Calculated properties

Calculations on bismuth oxide (Bi₂O₃) in R3m, rhombohedral with HSE06+D3 yield a mean atomic volume of 18.9 Å^3/atom. In the lab, Bi2O3 (P-421c) shows a volume of 16.88 Å³/atom (diffraction).
Calculations on NiCuAl in Cmcm, orthorhombic (+2.4% biaxial strain parallel to (010)) with DFT-LDA yield a mean atomic volume of 11.6 Å^3/atom.
With PET-OMat-S (machine-learned potential), we obtain for InB4N5 in Imm2 a mean atomic volume of 7.5 Å^3/atom.
Calculations on Pt₅Au in P4/mmm, tetragonal (pressure: 10 GPa) with r²SCAN yield a mean atomic volume of 15.1 Å^3/atom.
With HSE12, we obtain for CdMg₄STe₄ in Imm2, orthorhombic a mean atomic volume of 31.6 Å^3/atom.
Calculations on Zn₂SeTe in Pmm2, orthorhombic with PET-OMAD-S (machine-learned potential) yield a mean atomic volume of 25.1 Å^3/atom.
With r²SCAN, we obtain for Ti₃TaAl₄ in C2, monoclinic a mean atomic volume of 16.3 Å^3/atom.
With r²SCAN, we obtain for Ga2S3 in Pbcn a mean atomic volume of 17.7 Å^3/atom. Measurements on Ga2S3 (Cc) find a volume of 21.34 Å³/atom (294 K, diffraction).
With DFT-LDA, we obtain for Sc3MoRu2 in P4/mmm a mean atomic volume of 16.1 Å^3/atom.
With GGA-PBEsol, we obtain for TaNbAsSb in Pc, monoclinic a mean atomic volume of 18.9 Å^3/atom.
With r²SCAN+D3(BJ), we obtain for trigonal barium disilicide (-1.5% biaxial strain parallel to (0001)) a mean atomic volume of 24.8 Å^3/atom. In experiments on unstrained BaSi2 (P-3m1), the volume is 25.20 Å³/atom (diffraction).
Calculations on Ga₂SbS₄ in I4/m, tetragonal with DFT-LDA yield a mean atomic volume of 21.5 Å^3/atom.
Calculations on InGaSSe in P6₃mc, hexagonal with DFT-LDA yield a mean atomic volume of 24.1 Å^3/atom.
With r²SCAN, we obtain for Mg₆Ir₂Rh in P3̄m1, trigonal a mean atomic volume of 16.3 Å^3/atom.
With HISS, we obtain for Ba3NAs in P63/mmc a mean atomic volume of 30.4 Å^3/atom.
With r²SCAN, we obtain for BaSr₃O₄ in Pm3̄m, cubic (pressure: 4 GPa) a mean atomic volume of 17.6 Å^3/atom.
Calculations on MoNi₂ in Cmcm, orthorhombic with r²SCAN+rVV10 yield a mean atomic volume of 11.9 Å^3/atom.
Calculations on CsZnI₃ in Cmc2₁, orthorhombic with GGA-PBEsol yield a mean atomic volume of 42.2 Å^3/atom.
Calculations on boron thiophosphate (BPS₄) in I222, orthorhombic with vdW-DF-C09 yield a mean atomic volume of 20.7 Å^3/atom. Measurements on BPS4 (I222) find a volume of 22.15 Å³/atom (diffraction).
Calculations on SO3 in P21/c (+2% biaxial strain in the (010) plane) with r²SCAN+D3(BJ) yield a mean atomic volume of 13.5 Å^3/atom. In experiments on unstrained SO3 (P21/c), the volume is 13.78 Å³/atom (diffraction).
With HSE, we obtain for PdPtAuCu₂ in Cm, monoclinic (pressure: 5 GPa) a mean atomic volume of 14.0 Å^3/atom.
Calculations on W₃Mo in P4/nmm, tetragonal with GGA-PBEsol yield a mean atomic volume of 15.6 Å^3/atom.
Calculations on YScAu₂Ge₂ in P3m1, trigonal (-0.8% biaxial strain parallel to (0001)) with r²SCAN yield a mean atomic volume of 19.6 Å^3/atom.
Calculations on Zn₂GeSe₄ in I4̄2m, tetragonal with DFT-LDA yield a mean atomic volume of 23.0 Å^3/atom.